Within optB88-vdW, the (0001) D019 Ir3W surface [P63/mmc] (8.8 Å thick film) is found to have a surface energy σ of 2.91 J m⁻². Within HISS, the (110) surface of MgSiO3 post-perovskite [Cmcm] (5.2 Å film) (remark: doubtful: it includes the strain energy of another functional's geometry) is found to have a surface energy σ of 1.06 J m⁻². the (11-20) Sc2YN surface [R-3m] (6.5 Å thick film) was studied in LDA, where its WF equals 2.38 eV. Within EV93, an iron atom occupying a cobalt lattice site in CoMoVTi [P4mm] (sublattice concentration 1/8) is found to have a N(E) within ~0.4 eV of E_F of 0.906 states/eV per atom, a spin polarization around the Fermi energy of 11.29 %, a cell spin magnetic moment of 4.441 Bohr magnetons and a largest local magnetic moment (spin contribution) of 1.219 Bohr magnetons. Within PBEsol, neutral antisite nickel on the arsenic sublattice (5-fold site) in CuNi4Y2As3 [P-4m2] (30-atom simulation cell, with respect to the elemental phases) is found to have a ΔE_f of 2.67 eV. the (11-20) Al4Cu2Co surface [R-3m] (6.9 Å thick film) was studied in PBEsol, where its N(E) within ~0.2 eV of E_F equals 0.579 states/eV per atom, its spin polarization around the Fermi energy equals -20.60 % and its largest local magnetic moment (spin contribution) equals 1.157 Bohr magnetons. Within PBEsol, CoRhTi4 [P4/mmm] is found to have a N(E) within ~0.2 eV of E_F of 0.675 states/eV per atom, a spin polarization around the Fermi energy of 2.72 %, a Voigt–Reuss–Hill shear modulus of 79.49 GPa, an E_VRH of 206.0 GPa, a C11 of 283.8 GPa and a C12 of 111.8 GPa. Within r²SCAN+rVV10, the (001) Co2IrW surface [Cmcm] (8.3 Å thick film) (remark: doubtful: it includes the strain energy of another functional's geometry) is found to have a surface energy σ of 3.13 J m⁻². A palladium atom occupying a molybdenum lattice site in 2H-MoSe2 [P63/mmc] (sublattice concentration 1/8) was studied in mBEEF (remark: doubtful), where its cell spin magnetic moment equals 0.375 Bohr magnetons and its largest local magnetic moment (spin contribution) equals 0.534 Bohr magnetons. Within EAM (force field), L12-ordered CuAu3 is found to have a mean atomic volume of 15.3 Å³/atom. Measurements on it find a volume of 17.07 Å³/atom (diffraction). Within r²SCAN+SOC, the (010) surface of Sr3RuC4 [C2/m] (5.6 Å film) is found to have a WF of 3.37 eV. the (110) InAuHf surface [I4/mmm] (7.2 Å thick film) was studied in r²SCAN, where its surface energy σ equals 1.20 J m⁻². Within HSE06, a neutral vacant cobalt site (6-fold site) in Co7Ti4Ge6 [Im-3m] (34-atom simulation cell, with respect to the elemental phases) (remark: doubtful: it includes the strain energy of another functional's geometry) is found to have a ΔE_f of 1.88 eV. Mo3WSe4Te4 [Cm] was studied in PET-OMat-S+D3(BJ) (machine-learned potential) (remark: without LO-TO splitting), where its highest optical phonon frequency at Γ equals 317 1/cm. the (100) AlIrO4 surface [Cmmm] (9.3 Å thick film) was studied in HSE06, where its N(E) within ~0.2 eV of E_F equals 0.259 states/eV per atom. Within HSE06, the (010) Ga3BNAs3 surface [Cm] (5.5 Å thick film) is found to have an EA of 4.59 eV. Within BEEF-vdW, a vanadium atom occupying a tungsten lattice site in WAl2O6 [P42/mnm] (sublattice concentration 1/4) is found to have a computed maximum gap around the Fermi energy of 1.238 eV and a computed energy gap between occupied and unoccupied states of 0.000 eV. A (110)-cut slab of Yb2Si2O7 (~11 Å thick) was studied in r²SCAN (remark: 4f levels left out), where its VBM depth below vacuum equals 6.82 eV. Within PBEsol, LiBa2Fe2N3 [C2/c] is found to have an a of 6.738 angstrom, a b of 11.59 angstrom and a unit cell dimension c of 6.599 angstrom. Within r²SCAN, the (100) MnSr2O3Cl surface [P4/nmm] (9.6 Å thick film) is found to have a N(E) within ~0.2 eV of E_F of 0.100 states/eV per atom, a spin polarization around the Fermi energy of 100 % and a largest local magnetic moment (spin contribution) of 3.421 Bohr magnetons. Within mBEEF, Cs2BiF6 [Fm-3m] is found to have a N(E) within ~0.2 eV of E_F of 0.546 states/eV per atom. GaRuCaSr [Pm] was studied in PBEsol, where its N(E) within ~0.4 eV of E_F equals 0.681 states/eV per atom and its mixing enthalpy with respect to R3m Sr2RuGa and R3m Ca2RuGa equals 4.715 meV atom⁻¹. the (100) CrInScF6 surface [C2] (11.6 Å thick film) was studied in HSE06, where its VBM depth below vacuum equals 6.34 eV. La substituting for Ba in BaSi2 [P4332] (1 in 8) was studied in PBEsol, where its substitutional energy equals 0.00 eV.